Computed values

At the DFT (r2SCAN) level, URu2Si2 in I4/mmm shows a formation energy of -0.83 eV per atom.
At the r²SCAN+U level, Mn₅O₆ in C2/m shows a volume of 11.4 Å³ per atom.
At the RPBE level, W₂NaO₆ in P4/mmm (compare: elements) shows a volume in RPBE of 13.03 Å³ per atom and a formation energy in RPBE of -2.022 eV per atom.
According to DFT (r2SCAN), Cu₃Fe₆Mn₅ in P4mm has a volume of 12.8 Å³ per atom.
At the DFT (r2SCAN) level, Co₂Li₃H₉ in P3̄m1 shows a volume of 6.9 Å³ per atom.
According to DFT (r2SCAN), lutetium oxysulphide in P3̄m1 has a volume of 15.4 Å³ per atom.
According to r²SCAN+rVV10, TaSnO₂F₃ in Cc (spin polarization neglected) has a formation energy of -2.87 eV per atom.
According to G₀W₀@r²SCAN, ZrMgLi₂O₄ in I4̄m2 has a calculated excess of the least direct gap over the band gap by G0W0, before the exciton of 0.25 eV.
According to r²SCAN+rVV10, trimanganese tellurate in R3̄ has a calculated band gap of 1.10 eV. Measurements on Mn3TeO6 (R-3) find an optical gap of 2.6 eV (from a plot for an indirect gap, at room temperature, by diffuse reflectance, on a powder).
At the DFT (r2SCAN) level, LuAsO4 in I41/amd shows a formation energy of -2.58 eV per atom.
At the DFT (r2SCAN) level, ReTaSi in Ima2 shows a shear modulus of 124 GPa and a Young's modulus of 322 GPa.
According to DFT (r2SCAN), Cr₂AgSe₃Br in Ima2 has a formation energy of -0.73 eV per atom.
According to r²SCAN+rVV10, AuAgCs₂Cl₆ in C2/c has a calculated band gap of 0.39 eV.
At the r²SCAN+rVV10 level, He₂MoS₂ in P3m1 shows a density of 2.79 g/cm³, an energy above competing phases of 33 meV/atom and a cohesive energy of 2.99 eV/atom.
According to r²SCAN+rVV10, Mn₅Co₄S₈Cl₂ in P4̄m2 has an energy above competing phases of 28 meV/atom.
According to the learned potential PET-OMATPES, at its own relaxed structure and not DFT's, Fe₂NaOF₅ in Imm2 has a volume in a learned potential, at its own relaxed structure of 12.49 Å³ per atom, a formation energy in a learned potential, at its own relaxed structures of -2.439 eV per atom and an energy above rivals in a learned potential, at its own relaxed structures of 62 meV per atom.